crystal	symmetry	method	V/N [A^3/atom]	measured
Fe6ZnInN2	R-3m	r2SCAN	12	-
Ba2YAlSe5	P-1	r2SCAN+rVV10	29	-
Ni3Sn	P63/mmc, hexagonal	r2SCAN	13	volume 12.89 Å³/atom (diffraction)
Ag2ZrF8	C2/m, monoclinic	r2SCAN	17	-
CuMn(CO3)2	P21/c, monoclinic	r2SCAN+U	10	-
CrCoPt2	P4/mmm	PBE	14	volume 13.66 Å³/atom (diffraction)
Ca2Hf3Zr2O12	P-1, triclinic	PBE	13	-
Pb2CdWO6	Pmn21, orthorhombic	r2SCAN+rVV10	14	-
ordered Cd0.5Zn0.5Te	Pna21, orthorhombic	r2SCAN	32	-
vacancy-ordered double perovskite Cs2PdCl6	-	PBE	33	-
famatinite Cu3SbS4	I-42m, tetragonal	r2SCAN+rVV10	19	volume 19.55 Å³/atom (diffraction)
Mn2NiPd7	Cmmm	PBE	15	-